Q: What does DFT-HSE06 give for a (100)-oriented surface of orthorhombic inverse perovskite Sr3SiO (t_film = 14.1 Å)?
A: The calculated band gap is 0.42 eV.
Measurements on Sr3SiO (Pnma) find an optical gap of 0.84 eV (from a Tauc plot for a direct gap, at room temperature, by diffuse reflectance, on a pressed powder).